| crystal | symmetry | case | experiment | theory | result |
|---|---|---|---|---|---|
| SSe₂Zn₃ | #156 | - | - | TPSS | electron band mass 0.13 m₀ |
| O₂Pr₂Zr | #139 | - | - | PBEsol | compression modulus 48 GPa |
| MoNb₅Pt₄ | #123 | - | - | r2SCAN | V/N 16.8 Å³/atom |
| Al₂GeLaZn | #107 | - | - | PET-OMAD-S (machine-learned potential) | compression modulus 72 GPa |
| AgCu₅Ni | #160 | -1% biaxial strain in the (0001) plane | - | PBEsol | DOS near EF (about ±0.2 eV) 0.436 states/eV per atom; total energy per atom referenced to zero strain 2.305 meV per atom; half-trace of the in-plane stress tensor (compression negative) -3.345 GPa |
| GeO₂ | #12 | +0.5% uniaxial strain along [001] | unstrained GeO2 (P42/mnm): volume 9.26 Å³/atom (diffraction) | r2SCAN | V/N 21.5 Å³/atom |
| Ba₂Cu₂F₂PSb | #99 | on the lattice of Ba2Cu2AsSbF2 | - | HSE06 | DOS near EF (about ±0.2 eV) 0.246 states/eV per atom |
| STeTi | #166 | - | - | HSE06 | computed band gap 0.00 eV |